Computed values

Calculations on NbRh3 in P63/mmc with TM (remark: doubtful: it includes the strain energy of another functional's geometry) yield an E_form of -0.54 eV atom⁻¹.
With PBEsol+DMFT, we obtain for monoclinic C8H5NiS5 in P21, No. 4 (at p = 3 GPa) a maximum long-time d-shell magnetic moment in the paramagnetic phase of 0.116 μB, a highest instantaneous on-site magnetic moment of the d electrons of 0.948 μB and a quasiparticle mass enhancement 1/Z of 1.068.
With HSE, we obtain for cubic strontium aluminum niobate in Fm-3m, No. 225 (+2.25% equibiaxial strain in (111)) an a-axis lattice constant of 7.858 Å, a mass density of 5.359 g/cm³, a nearest-neighbor distance averaged over all atoms of 2.105 Å, a shortest center-to-vertex distance in the O coordination polyhedron of 1.942 Å, a largest O–ligand distance in the first coordination shell of 1.987 Å and an ε⊥ (normal to the (111) plane) of -1.159 %. Experiment gives unstrained Sr2AlNbO6 (Fm-3m) a = 7.779 Å (295 K, X-ray powder diffraction).
With PBEsol+SOC, we obtain for monoclinic V3SnO8 in P2, No. 3 a total magnetic moment per atom of 0.25 μB/atom.
With MACE-MPA-0 (machine-learned potential), we obtain for CaCuOS in P63mc an E_form of -1.58 eV atom⁻¹.
With r²SCAN, we obtain for Li2GeSe3 in Cm a lowest zone-center optical phonon frequency (negative if imaginary) of 33.87 cm⁻¹.
With r²SCAN, we obtain for orthorhombic Hg3S2Te in Imm2, No. 44 an a-axis lattice constant of 4.350 Å, a unit-cell edge length b of 13.07 Å, a cell length c of 6.133 Å, a mass density of 7.560 g/cm³ and a nearest-neighbor distance averaged over all atoms of 2.617 Å.
Calculations on tetragonal HfNi6Sb in P4/mmm, No. 123 with N12 yield an E_form of -0.44 eV atom⁻¹.